DFT results

Mg2In2Se5 (P-3m1) / rev-vdW-DF2 / ΔH_f -0.85 eV per atom
Sr2ZnN2 (No. 139) / r2SCAN / ΔH_f -0.72 eV per atom
Sr2BeSi2O7 (No. 113) / r2SCAN / ΔH_f -3.22 eV per atom
BaAg2GeTe4 (No. 23) / r2SCAN+rVV10 / ΔH_f -0.59 eV per atom
V2Si2O7 (No. 227) / HSE06 / ΔH_f -2.77 eV per atom
Zn3GaO4 (No. 121) / r2SCAN / ΔH_f -1.56 eV per atom
α-alumina (No. 167) / HSE06 / ΔH_f -3.15 eV per atom; vs experiment: formation enthalpy = -1675 kJ/mol (corundum)
CdZnGe2P4 (No. 18) / HSE06 / ΔH_f -0.22 eV per atom
Na4SnGe2S6 (No. 5) / HSE06 / ΔH_f -0.89 eV per atom
LiTiGa6 (No. 123) / r2SCAN / ΔH_f -0.23 eV per atom
Hf2ZrN4 (No. 12) / r2SCAN / ΔH_f -1.84 eV per atom
zinc-blende CdS (F-43m) / r2SCAN / ΔH_f -0.81 eV per atom; vs experiment: formation enthalpy = -148 kJ/mol (give or take 0.022, at 298 K, by oxide melt solution calorimetry)
LaNi2GeAs (No. 129) / r2SCAN / ΔH_f -0.86 eV per atom
Pd2GaTe (No. 59) / r2SCAN / ΔH_f -0.43 eV per atom
Li2P2S6 (No. 14) / r2SCAN+rVV10 / ΔH_f -0.68 eV per atom
HoVO3 (Pnma) / r2SCAN+U / ΔH_f -3.33 eV per atom
SrIn2Sn2 (P-3m1) / r2SCAN+rVV10 / ΔH_f -0.39 eV per atom
ZrHg (P4/mmm) / rev-vdW-DF2 / ΔH_f -0.24 eV per atom
MgTaOs2 (No. 225) / r2SCAN / ΔH_f -0.23 eV per atom
elpasolite K2NaScF6 / r2SCAN+rVV10 / ΔH_f -3.63 eV per atom
ScIr3B (No. 221) / r2SCAN / ΔH_f -0.70 eV per atom
Ho2Fe2Si2C (No. 12) / r2SCAN+rVV10 / ΔH_f -0.65 eV per atom
Gd3Cu4P4O2 (No. 139) / r2SCAN+U / ΔH_f -1.53 eV per atom
Ge3Te4 (No. 160) / r2SCAN / ΔH_f 0.02 eV per atom
InAlS3 (No. 169) / r2SCAN+rVV10 / ΔH_f -1.01 eV per atom
ZnAlAsS (No. 25) / r2SCAN / ΔH_f -0.76 eV per atom
AlCrO3 (No. 15) / r2SCAN+U / ΔH_f -2.79 eV per atom
Sr2PtGa (No. 160) / optB86b-vdW / ΔH_f -0.67 eV per atom
Cs2SnO2 (No. 2) / r2SCAN+rVV10 / ΔH_f -1.58 eV per atom
SrTa4O11 (No. 182) / HSE06 / ΔH_f -3.06 eV per atom
spinel silicon nitride / r2SCAN / ΔH_f -1.12 eV per atom; vs experiment: formation enthalpy = -776 kJ/mol (powder, oxide melt drop solution calorimetry)
Zr3ON (C2/m) / r2SCAN / ΔH_f -1.87 eV per atom